Simulation summary

Q: What does DFT (r2SCAN) give for Co4 Nb1 Ru1 (space group F-43m, #216)?
A: The magnetic moment is 1.2 μB per atom.

Task: estimate the HSEsol result for Cr1 Cu1 In2 S4 (space group Amm2, #38).
Answer: largest spin moment on one atom 4.024 μB

Q: What does rev-vdW-DF2 give for Cr1 Pt3 S8 (space group C2/m, #12)?
A: The computed band gap is 0.0 eV.

Q: What does rMGGAC give for Al1 Ga1 Se2 (space group P-6m2, #187) ((0001) plane strained biaxially by -3%)?
A: The electron effective mass is 0.73 electron masses.

Q: What does optPBE-vdW give for RhAuCu4 (space group Pmmm) (+1.5% biaxial strain in the (001) plane)?
A: The density of states within about 0.2 eV of the Fermi level is 0.722 states/eV per atom.

Task: estimate the DFT (PBEsol) result for Rh8CuNi (space group P4/mmm) (remark: doubtful: two programs disagree under PBEsol).
Answer: extinction coefficient at 589 nm 5.740

Task: estimate the DFT (r2SCAN) result for orthorhombic BaTiO<sub>3</sub> (shear strain of +1.8% between the [001] and [010] directions).
Answer: energy relative to the unstrained cell 0.246 meV/atom and shear stress 0.327 GPa

Q: What does DFT (r2SCAN) give for Cu1 Fe1 O3 Se1 Sr2 (space group P4/nmm, #129) (fixed Ca<sub>2</sub>CuFeO<sub>3</sub>Se cell)?
A: The computed band gap is 0.0 eV.

Task: estimate the HSE12 result for Al3 Cu1 In2 Se8 (space group P-4, #81).
Answer: computed smallest direct gap 2.171 eV and median energy of the optical transitions 6.853 eV

Q: What does N12 give for Bi1 Ga1 Nb6 (space group Pm-3, #200) (remark: doubtful: the cell is unstable against strain in DFT)?
A: The shear modulus (Hill average) is 59.02 GPa, the Young's modulus (Hill average) is 158.8 GPa, the elastic constant C11 is 265.4 GPa, the elastic constant C12 is 123.0 GPa, the elastic constant C44 is 52.05 GPa and the Poisson's ratio (Hill average) is 0.345.

Q: What does SOGGA give for La2Pd3ZnSb4 (space group P-4m2) (on the lattice of La2Ni3ZnSb4)?
A: The density of states within about 0.2 eV of the Fermi level is 0.318 states/eV per atom.

Q: What does DFT (PBEsol) give for Al1 B1 N2 (space group P-4m2, #115) ((110) plane strained biaxially by +1.5%)?
A: The hole mass (harmonic mean over directions) is 0.838 m_e, the energy relative to the unstrained cell is 5.121 meV/atom and the mean in-plane stress, positive in tension is 6.869 GPa.

When C18H10Br2N2O4 (P21/c) at ambient pressure is measured, the volume is 11.17 Å³/atom (298 K, diffraction).
Q: What does r2SCAN+D3(BJ) give for C<sub>18</sub>H<sub>10</sub>Br<sub>2</sub>N<sub>2</sub>O<sub>4</sub> (space group P2<sub>1</sub>/c, #14) (at a pressure of 0.5 GPa)?
A: The volume is 11 Å³ per atom.

Task: estimate the MN15-L result for antifluorite Be<sub>2</sub>C.
Answer: computed band gap 1.2 eV

Task: estimate the DFT-LDA result for Cu2MnAlO4 (space group P-3m1).
Answer: magnetic moment 0.3 μB per atom

Experimentally, Co2 Fe1 Ga1 (Fm-3m) has a volume of 11.80 Å³/atom (diffraction).
Q: What does DFT (PBEsol) give for Co2 Fe1 Ga1 (space group Fm-3m, #225)?
A: The volume is 11 Å³ per atom.